At the r2SCAN meta-GGA level, RuPt [P4/nmm] shows a unit cell dimension a of 2.712 Å and a lattice parameter c of 7.825 Å.

At the r2SCAN meta-GGA level, selenium replacing nitrogen in tetragonal Co₂CaB₂N [#139] (1-in-5 replacement) (remark: doubtful: the run may have ended in a false, metastable or unconverged electronic or spin state) shows a unit cell dimension a of 3.555 Å, a lattice parameter c of 10.38 Å, a mean distance between the dopant and its 2 nearest neighbours of 2.250 Å and a relative variation of the volume per atom of 6.158 %.

According to r2SCAN meta-GGA, Mn substituting for Sc (14-fold site) in Mg5Sc3 [Cmmm] (1 in 12) has a unit cell dimension a of 7.203 Å, a b-axis lattice constant of 10.10 Å, a lattice parameter c of 5.002 Å, a mean distance between the dopant and its 14 nearest neighbours of 3.262 Å and a relative variation of the volume per atom of -1.259 %.

According to r2SCAN meta-GGA, palladium replacing copper (site 1 of 4) in rhombohedral Al₂Cu₄Ni [#160] (6.25% Pd doping) has a unit cell dimension a of 2.656 Å, a lattice parameter c of 42.52 Å, a mean distance between the dopant and its 12 nearest neighbours of 2.623 Å and a relative variation of the volume per atom of 1.010 %.

At the DFT (PBEsol) level, tetragonal ordered Hf₀.₅Zr₀.₅Ga [#109] shows a unit cell dimension a of 3.821 Å, a lattice parameter c of 20.18 Å, a density of 9.224 g/cm3, a mean nearest-neighbour (NN) spacing of 2.641 Å and a shortest interatomic distance of 2.507 Å.

According to r2SCAN meta-GGA, In substituting for Al (site 2 of 2) in LaIrAl2 [R3m] (1 in 16) has a unit cell dimension a of 4.370 Å, a lattice parameter c of 16.08 Å, a mean distance between the dopant and its 6 nearest neighbours of 2.826 Å and a relative variation of the volume per atom of 0.636 %.

At the HSE06+D3 level, BiTe2Cl4 [P-1] shows a unit cell dimension a of 7.205 Å, a b-axis lattice constant of 7.415 Å, a lattice parameter c of 9.226 Å, a density of 4.208 g/cm3, a mean nearest-neighbour (NN) spacing of 2.657 Å and a Te–neighbour distance averaged over the 2 closest atoms of 2.670 Å.

In experiments on AlAgS2 (chalcopyrite, I-42d), the density is 3.94 g/cm³. At the r2SCAN meta-GGA level, rhombohedral AlAgS₂ [#166] shows a unit cell dimension a of 3.529 Å, a lattice parameter c of 21.86 Å, a density of 4.203 g/cm3, a mean nearest-neighbour (NN) spacing of 2.372 Å and a shortest interatomic distance of 2.360 Å.

As measured, PbCuAsS3 (Pmn21) has a = 7.634, b = 8.076, c = 8.737 Å (diffraction, on the paper's own axes). According to r2SCAN meta-GGA, seligmannite (PbCuAsS₃) has a unit cell dimension a of 7.614 Å, a b-axis lattice constant of 8.148 Å and a lattice parameter c of 8.954 Å.

As measured, CV2 (P-3m1) has a = 2.9, c = 4.587 Å (Mo2C type). At the r2SCAN meta-GGA level, trigonal CV₂ [#164] shows a unit cell dimension a of 2.877 Å and a lattice parameter c of 4.502 Å.

According to r2SCAN meta-GGA, monoclinic Al₂Zn₃Ag₃ [#12] has a unit cell dimension a of 12.16 Å, a b-axis lattice constant of 4.553 Å and a lattice parameter c of 5.021 Å.

According to r2SCAN meta-GGA, hexagonal InZr₄C₂S [#187] has a unit cell dimension a of 3.396 Å, a lattice parameter c of 13.59 Å, a density of 6.554 g/cm3, a mean nearest-neighbour (NN) spacing of 2.468 Å and a shortest interatomic distance of 2.310 Å.

At the r2SCAN meta-GGA level, phosphorus replacing selenium (site 1 of 2) in tetragonal ordered PbSe₀.₅Te₀.₅ [#123] (1-in-6 replacement) shows a unit cell dimension a of 4.481 Å, a lattice parameter c of 19.04 Å, a mean distance between the dopant and its 6 nearest neighbours of 3.063 Å and a relative variation of the volume per atom of -1.294 %.

At the DFT (PBEsol) level, rhombohedral Cu₂Ni₃ [#166] shows a unit cell dimension a of 2.471 Å, a lattice parameter c of 30.39 Å, a density of 9.399 g/cm3, a mean nearest-neighbour (NN) spacing of 2.453 Å and a shortest interatomic distance of 2.442 Å.

At the r2SCAN meta-GGA level, rhombohedral CuTa₈N₉ [#160] (middle impurity pair) shows a unit cell dimension a of 9.006 Å, a lattice parameter c of 17.32 Å and a minimum distance between the two copper atoms of 5.200 Å.

At the r2SCAN meta-GGA level, niobium replacing molybdenum in tetragonal ZnPd₆Mo [#123] (1-in-4 replacement) shows a unit cell dimension a of 3.899 Å, a lattice parameter c of 7.757 Å, a mean distance between the dopant and its 12 nearest neighbours of 2.749 Å and a relative variation of the volume per atom of 0.388 %.